Ta3Ge4Si2 (C222), +2% uniaxial strain along [001]; PET-MAD-S 1.6 (machine-learned potential); mean atomic volume: 15.5 A^3/atom
MnFe2PdNi12 (R-3m, #166); r2SCAN; magnetic moment: 1.17 μ_B/atom
gallium antimonide (GaSb), +1% uniaxial deformation along [110]; MACE-MPA-0 (machine-learned potential); mean atomic volume: 30.0 A^3/atom
ordered AlP0.25As0.75 (Pmm2, #25), (001) in-plane biaxial strain of +3%; GW (G0W0@PBE); calculated energy gap: 1.70 eV
Ba2InSbSe5 (Cmc21), +3% biaxial strain in the (001) plane, other dimensions held; LDA; orientationally averaged effective hole mass (harmonic average): 0.608 m_0; average in-plane normal stress (+ tensile, − compressive): 2.652 GPa
GdNi4Cd2 (I4/mcm, #140); PBE+U; largest local magnetic moment (spin contribution): 6.920 Bohr magnetons
BaScSiH (P3m1), on the lattice of BaAlSiH; PBEsol (remark: without LO-TO splitting); highest Γ-point phonon frequency: 1052 cm⁻¹
AlB3N4 (Pmm2), at 1 GPa; LDA; mean atomic volume: 9.4 A^3/atom
InGa2PAs2 (Imm2, #44); PBEsol; aggregate compressional wave velocity V_P: 4.853 km/s; transverse elastic wave velocity in the polycrystal: 2.761 km/s; Debye temperature (elastic): 319.1 K
ordered Ta0.25Nb0.75P (Cc, #9), Cc ordered phase, 50% dissimilar pairs; WC (remark: doubtful: it includes the strain energy of another functional's geometry); relative energy E_rel (reference: C2 ordering): 0.148 meV/atom
ordered Mg0.5Zn0.5SiO3 (Cm, #8), +2% uniaxial deformation along [010]; PBEsol; m_e*: 0.38 m_0
MnFeNi6 (P4/mmm, #123), (001) biaxial strain, ε_∥ = +1.6%, ε_⊥ = 0; WC; magnetic moment: 1.24 μ_B/atom
tungsten carbide (WC) (P6_3mc, #186); PBE; density of states N(E) averaged over approximately E_F ± 0.2 eV: 0.248 states/eV per atom; average electron speed at the Fermi level: 3.577 10⁵ m/s
ScCu2 (I4/mmm, #139); PBE; mean atomic volume: 15.1 A^3/atom
aluminum nitride (AlN), +3% uniaxial deformation along [11-20]; r2SCAN; m_e*: 0.31 m_0
MgCdSnO3 (P4mm, #99); r²SCAN+D3(BJ); formation enthalpy: -1.55 eV atom⁻¹
RuO4 (P-43n), at 0.5 GPa; HSE06@PBE; calculated energy gap: 3.67 eV
zircon-type BTaO4; LDA; mean atomic volume: 8.6 A^3/atom [observed: volume 8.82 Å³/atom (diffraction)]
iron(II,III) oxide (Fe3O4) (Fd-3m, #227); PBEsol (remark: not the ground state); density of states N(E) averaged over approximately E_F ± 0.4 eV: 0.871 states/eV per atom; DOS spin polarization near E_F: -92.59 %; largest local magnetic moment (spin contribution): 3.357 Bohr magnetons [observed: ordered moment 4 μB (powder, for Fe, 298 K, A (tetrahedral) site, room temperature uncertain)]
niobium phosphide (NbP) (P-6m2, #187); r2SCAN; density of states N(E) averaged over approximately E_F ± 0.2 eV: 0.233 states/eV per atom; average electron speed at the Fermi level: 3.400 10⁵ m/s
TiWN (Cm), -0.75% biaxial strain in the (001) plane; r2SCAN; mean atomic volume: 12.0 A^3/atom
A-type lanthanum oxide; PBE; single-crystal elastic constant C33: 129.6 GPa; single-crystal elastic constant C44: 56.30 GPa; Poisson's ratio (Hill): 0.355; aggregate compressional wave velocity V_P: 5.007 km/s; transverse elastic wave velocity in the polycrystal: 2.376 km/s; Debye temperature (elastic): 311.9 K [observed: Debye temperature 433 K]
FePd2Pt (Pmmm, #47), -0.8% uniaxial deformation along [010]; EAM (force field); mean atomic volume: 13.8 A^3/atom
SrCa2F6 (I4/mmm), +2% biaxial strain in the (001) plane; PET-MAD-S 1.6 (machine-learned potential); total energy per atom referenced to zero strain: 5.851 meV/atom; average in-plane normal stress (+ tensile, − compressive): 3.175 GPa
YSc2In3N6 (P3m1), +2% biaxial strain in the (0001) plane, other dimensions held; PBEsol; orientationally averaged effective hole mass (harmonic average): 0.634 m_0; average in-plane normal stress (+ tensile, − compressive): 8.598 GPa
Ga4SbAs3 (P-43m), on the lattice of In4SbAs3; PBEsol (remark: doubtful: the k-mesh, or the interpolation on it, may be too coarse); VRH shear modulus G: 24.18 GPa; VRH-averaged elastic modulus E: 51.21 GPa; single-crystal elastic constant C11: 46.02 GPa; single-crystal elastic constant C12: 6.03 GPa; single-crystal elastic constant C44: 27.45 GPa; Poisson's ratio (Hill): 0.059
Sn4AsF4Cl (Cm, #8), (010) in-plane biaxial strain of +1%; rev-vdW-DF2; maximum first-shell Sn–neighbour separation r_max: 2.945 angstrom; strain perpendicular to the (010) plane: -0.549 %
Mg2Cd2Se3Te (P3m1); PBEsol; m_e*: 0.11 m_0
lutetium fluoride (LuF3) (Pm-3m, #221); PBE; minimum optical phonon frequency ω_min at the Γ point (imaginary modes negative): 110.4 cm⁻¹; average high-frequency dielectric constant: 1.959; directionally averaged long-wavelength refractive index: 1.400; double refraction (n_e − n_o): 0.000 [observed: LuF3 (Pnma): electronic permittivity 2.529 (along a, 295 K, polarized infrared reflectance), refractive index 1.525 (at 589 nm, only one index listed)]
nickel monosilicide (NiSi) (Pmmn, #59), (001) in-plane biaxial strain of +1.2%; PBE; density of states N(E) averaged over approximately E_F ± 0.2 eV: 0.294 states/eV per atom; average electron speed at the Fermi level: 5.663 10⁵ m/s; total energy per atom referenced to zero strain: 3.060 meV/atom; average in-plane normal stress (+ tensile, − compressive): 3.610 GPa
hexagonal diamond (carbon), (0001) in-plane biaxial strain of -2%; rSCAN; orientationally averaged effective hole mass (harmonic average): 0.425 m_0; total energy per atom referenced to zero strain: 22.36 meV/atom; average in-plane normal stress (+ tensile, − compressive): -29.86 GPa [observed: unstrained C (diamond, Fd-3m): hole mass 0.75 m_e (298 K)]
hcp copper; PBE; aggregate compressional wave velocity V_P: 4.820 km/s; transverse elastic wave velocity in the polycrystal: 2.374 km/s; Debye temperature (elastic): 346.6 K [observed: Cu (Fm-3m): longitudinal speed of sound 4660 m/s (ultrasonic), transverse speed of sound 2300 m/s (298 K); Cu (phase not stated): Debye temperature 343 K (low temperature limit)]